| Crystal | Symmetry | System | Theory | Remark | Result | experiment |
|---|---|---|---|---|---|---|
| KTi2TaO6 | P4mm, no. 99 | at p = 10 GPa | GGA-PBE | not the ground state | ΔV/V_0 -16.63 % | - |
| Cu2MgSiO4 | P-3m1, no. 164 | - | GGA-PBEsol | - | mean atomic volume 10.6 A^3/atom | - |
| InBN2 | R3, no. 146 | - | GGA-PBEsol | - | ΔH_f -0.17 eV per atom | - |
| AgCuAl2 | Cm, no. 8 | ε = +1.6% along [001], all other strain components zero | vdW-DF | - | electronic density of states near the Fermi level (within about 0.2 eV) 0.342 states/eV per atom; mean magnitude of the group velocity on the Fermi surface 10.15 10⁵ m/s | - |
| In2PAs | P-4m2 | +4.5% uniaxial strain along [001] | DFT-LDA | - | mean atomic volume 26.6 A^3/atom | - |
| PtPd2Ni | Pmm2, no. 25 | - | r²SCAN+rVV10 | - | calculated E_g 0.00 eV | - |
| BaPbZr2O6 | Pmm2, no. 25 | - | GGA-PBEsol | - | shear modulus (VRH average) 71.73 GPa; E_Hill 184.5 GPa | - |
| GaAlSb2 | Cm, no. 8 | - | vdW-DF-cx | - | mean atomic volume 29.7 A^3/atom | - |
| SiGe | Cc, no. 9 | -3% biaxial strain in (010), no Poisson relaxation | GGA-PBEsol | doubtful | E_strain 25.95 meV atom⁻¹ | - |
| LiRu6P4 | P-6m2, no. 187 | - | GGA-PBE | - | electronic density of states near the Fermi level (within about 0.4 eV) 0.618 states/eV per atom | - |
| TiO2 | P3221 | +1.6% biaxial strain in the (0001) plane | GGA-PBEsol | - | mean atomic volume 19.9 A^3/atom | unstrained TiO2 (P42/mnm): volume = 10.39 Å³/atom (300 K, diffraction) |
| rock-salt lanthanum arsenide | Fm-3m, no. 225 | biaxially strained by -1% in the (001) plane | GGA-PBEsol | - | mean atomic volume 28.1 A^3/atom | unstrained LaAs (Fm-3m): volume = 29.09 Å³/atom (diffraction) |
| Cu3Zn2Al5 | Cm, no. 8 | +1.2% axial strain in the [001] direction | DFT-LDA | - | calculated E_g 0.00 eV | - |
| Hf3TaS3Se5 | - | two-dimensional crystal, +1% equibiaxial in-plane strain | DFT-LDA | - | work function φ 5.31 eV | - |
| Cs2HgTe | Fm-3m, no. 225 | - | vdW-DF-C09 | - | calculated direct band gap 2.206 eV | - |
| lutetium oxide | R-3, no. 148 | - | PBE0@PBE | - | calculated direct band gap 6.601 eV | Lu2O3 (Ia-3): band gap = 5.5 eV (optical edge) |
| Ti2GeSi3 | Aem2, no. 39 | keeping the W2GeSi3 lattice | r²SCAN | - | avg. NN distance r_NN 2.594 angstrom; average distance from the Ti site to its 10 nearest neighbors 2.643 angstrom | - |
| HfSi3O8 | C2, no. 5 | keeping the GeSi3O8 lattice | optB88-vdW | doubtful | m_h* (harmonic average over directions) 2.646 m_0 | - |
| SrPd | Cmcm, no. 63 | - | GGA-PBE | - | ΔH_f -0.59 eV per atom | - |
| Zr4AlIn | P-6m2, no. 187 | - | rSCAN | doubtful: it includes the strain energy of another functional's geometry | ΔH_f -0.37 eV per atom | - |
| LiPb2ReO6 | Fm-3m, no. 225 | - | GGA-PBEsol | - | elastic stiffness coefficient c44 54.72 GPa; Voigt-Reuss-Hill Poisson ratio ν_VRH 0.328; isotropic aggregate V_P 4.123 km s⁻¹; transverse acoustic velocity v_T in polycrystalline form 2.084 km s⁻¹; θ_D^el 301.9 K | - |
| magnesium sulfide | P63mc, no. 186 | -0.5% axial strain in the [1-100] direction | PBEsol+D3 | - | E_strain 0.091 meV atom⁻¹; uniaxial stress σ (positive in tension) -0.253 GPa | - |
| PdPt | P-3m1, no. 164 | - | PET-OMat-S (machine-learned potential) | - | mean atomic volume 15.5 A^3/atom | - |
| GeSi2O6 | C2 | +2% biaxial strain in the (001) plane, other dimensions held | rigid-ion Morse (force field) | - | E_strain 2.489 meV atom⁻¹; ⟨σ_∥⟩ (tension positive) 1.374 GPa | - |
| Ga2NP | P3m1, no. 156 | - | SCAN | - | electronic density of states near the Fermi level (within about 0.2 eV) 0.069 states/eV per atom | - |
| aluminum phosphate | I-4, no. 82 | biaxially strained by -1% in the (001) plane | r²SCAN | - | strain perpendicular to the (001) plane 0.456 % | - |
| titanium diselenide | - | two-dimensional crystal, -1.2% equibiaxial in-plane strain | GGA-PBE | - | electronic density of states near the Fermi level (within about 0.2 eV) 0.325 states/eV per atom; E_strain 2.708 meV atom⁻¹; mean in-plane 2D stress (positive = tensile) -0.953 N/m | - |
| Ni2PAs | Amm2, no. 38 | Amm2-ordered, unlike-pair fraction 50% | GGA-PBE | - | electronic density of states near the Fermi level (within about 0.4 eV) 0.530 states/eV per atom | - |
| NaFeO2 | C2/m | -1% uniaxial strain along [001] | GGA-PBEsol | - | mean atomic volume 10.3 A^3/atom | unstrained NaFeO2 (Pna21): volume = 13.60 Å³/atom (diffraction) |
| Hf6CoNi3Si6 | Cm, no. 8 | - | PW91 | - | electronic density of states near the Fermi level (within about 0.4 eV) 0.529 states/eV per atom | - |
| CdHgCl2Br2 | P21/m, no. 11 | P21/m-ordered, unlike-pair fraction 67% | PBE+D3(BJ) | - | mean atomic volume 27.7 A^3/atom | - |
| wurtzite aluminum arsenide | - | - | PBE+D3(BJ) | - | mean atomic volume 22.8 A^3/atom | AlAs (F-43m): volume = 22.67 Å³/atom (diffraction) |